Simulation summary

trigonal Mo1 N2 Nb1 (P-3m1) / DFT-PBE (remark: without LO-TO splitting) / top optical phonon 579 cm⁻¹
rutile WO2 (P42/mnm) / DFT-r2SCAN (remark: without LO-TO splitting) / top optical phonon 730 cm⁻¹
orthorhombic Al3 As2 In1 P2 (Pmm2) / DFT-PBEsol (remark: without LO-TO splitting) / top optical phonon 426 cm⁻¹
rhombohedral copper antimony disulphide (CuSbS2) (R-3m) / PET-OMAD-S (machine-learned potential) (remark: without LO-TO splitting) / top optical phonon 267 cm⁻¹ [experimental value: CuSbS2 (orthorhombic chalcostibite, Pnma): highest zone-centre phonon 332 cm⁻¹ (film, Raman spectroscopy)]
hcp copper, +1.6% (0001) biaxial strain / SevenNet-0 (machine-learned potential) (remark: without LO-TO splitting) / top optical phonon 241 cm⁻¹
half-Heusler lanthanum platinum bismuthide / CHGNet 0.3.0 (machine-learned potential) (remark: without LO-TO splitting) / top optical phonon 90 cm⁻¹
trigonal Ga1 In2 N4 Sb1 (P3m1) / MACE-MPA-0 (machine-learned potential) (remark: without LO-TO splitting) / top optical phonon 601 cm⁻¹
GeSi2 (P3m1), -2% uniaxial strain along [0001] / DFT-PBEsol (remark: without LO-TO splitting) / top optical phonon 490 cm⁻¹
LiNa2CuSe2 (P-6m2), +1% biaxial strain in the (0001) plane, other dimensions held / DFT-PBEsol (remark: without LO-TO splitting) / top optical phonon 444 cm⁻¹
trigonal Ge1 Si5 (P3m1) / GFN1-xTB (tight binding) (remark: without LO-TO splitting) / top optical phonon 445 cm⁻¹
hexagonal Ag1 Fe6 Ni1 (P-6m2) / MACE-MPA-0 (machine-learned potential) (remark: without LO-TO splitting) / top optical phonon 237 cm⁻¹
NaFeAs (P4/nmm) / DFT-r2SCAN (remark: doubtful; without LO-TO splitting) / top optical phonon 308 cm⁻¹ [experimental value: highest zone-centre phonon 281 cm⁻¹ (single crystal, polarised Raman scattering)]